Computed values

[r2SCAN meta-GGA] AlAsCaO (#186) (remark: without LO-TO splitting): highest Γ-point phonon frequency = 800 cm⁻¹
[DFT (PBEsol)] AlCoSi (#11), at 9 GPa (remark: without LO-TO splitting): highest Γ-point phonon frequency = 498 cm⁻¹
[DFT-LDA] ScSi4Zr (#216) (remark: without LO-TO splitting): highest Γ-point phonon frequency = 425 cm⁻¹
[DFT-LDA] beta-GaS (remark: without LO-TO splitting): highest Γ-point phonon frequency = 375 cm⁻¹; vs expt.: highest zone-centre phonon = 359.9 cm⁻¹ (β, 298 K, A1g mode, Raman)
[HSE06 hybrid DFT] HfMoCu (P4/nmm) (remark: without LO-TO splitting): highest Γ-point phonon frequency = 293 cm⁻¹
[DFT (PBEsol)] AlBGaP3 (#156) (remark: without LO-TO splitting): highest Γ-point phonon frequency = 705 cm⁻¹
[DFT (PBEsol)] InB3Sb4 (Cm) (remark: without LO-TO splitting): highest Γ-point phonon frequency = 571 cm⁻¹
[rVV10] Se2V3 (#139) (remark: without LO-TO splitting): highest Γ-point phonon frequency = 348 cm⁻¹
[MACE-MPA-0 (machine-learned potential)] hexagonal Fe3Sn (remark: without LO-TO splitting): highest Γ-point phonon frequency = 183 cm⁻¹
[PET-OMAD-S (machine-learned potential)] MoP (#62) (remark: without LO-TO splitting): highest Γ-point phonon frequency = 418 cm⁻¹; vs expt.: MoP (P-6m2): highest zone-centre phonon = 409 cm⁻¹ (single crystal, Raman at room temperature)
[HSE06 hybrid DFT] RhSnSr (#129) (remark: without LO-TO splitting): highest Γ-point phonon frequency = 195 cm⁻¹
[DFT (PBEsol)] AuTiZr2 (#123), -0.8% biaxial strain in the (100) plane (remark: without LO-TO splitting): highest Γ-point phonon frequency = 250 cm⁻¹
[DFT (PBEsol)] AlNiP (#129) (remark: without LO-TO splitting): highest Γ-point phonon frequency = 452 cm⁻¹
[DFT (PBEsol)] Ir7Sn (#225) (remark: without LO-TO splitting): highest Γ-point phonon frequency = 224 cm⁻¹
[rVV10] 1T-S2V, -1.2% uniaxial strain along [11-20] (remark: without LO-TO splitting): highest Γ-point phonon frequency = 404 cm⁻¹; vs expt.: unstrained S2V (P-3m1): highest zone-centre phonon = 390 cm⁻¹ (powder, 5 K, far-infrared absorption in a CsI pellet)
[DFT (PBEsol)] zircon O4ScV (remark: without LO-TO splitting): highest Γ-point phonon frequency = 923 cm⁻¹; vs expt.: highest zone-centre phonon = 914.2 cm⁻¹ (powder, Raman)